Calculated properties

Task: estimate the GGA-PBEsol result for AgNa3Cs2F6 in C2.
Answer: θ_D from the mean sound velocity 236.1 K

Q: What does GGA-PBEsol give for GaAsS4 in I-4?
A: The G_H is 13.66 GPa, the E_Hill is 33.39 GPa, the elastic tensor component C11 is 36.67 GPa, the elastic tensor component C12 is 0.14 GPa and the elastic tensor component C13 is 22.00 GPa.

Experimentally, CO2 (alpha-CO2 (cubic), Pa-3) has a highest zone-centre phonon of 2344 cm⁻¹ (film, 65 K, infrared transmission spectroscopy).
Task: estimate the PBEsol+D3(BJ) result for CO2 (carbon dioxide) in P42/mnm (under 2 GPa pressure) (remark: without LO-TO splitting).
Answer: top zone-centre optical mode 2341 cm-1

Task: estimate the GGA-PBEsol result for Li3TaSSe3 in R3m.
Answer: theoretical minimum vertical band gap 3.007 eV

Task: estimate the r²SCAN result for SrY3Si4 in Cm.
Answer: mean separation ⟨d⟩ between yttrium and its 7 closest neighbors 3.064 angstrom and mean separation ⟨d⟩ between strontium and its 7 closest neighbors 3.115 angstrom

Task: estimate the vdW-DF3-opt1 result for Ti2Cr in Cmcm (at 8 GPa).
Answer: mean atomic volume 13.9 Å3/atom

Q: What does BLYP give for AuFeF6 in R-3 (-1.6% (10-10) biaxial strain)?
A: The total magnetic moment per atom is 0.38 μB/atom.

Task: estimate the HSE result for TaPtCoAl in P4mm.
Answer: theoretical bandgap energy 0.00 eV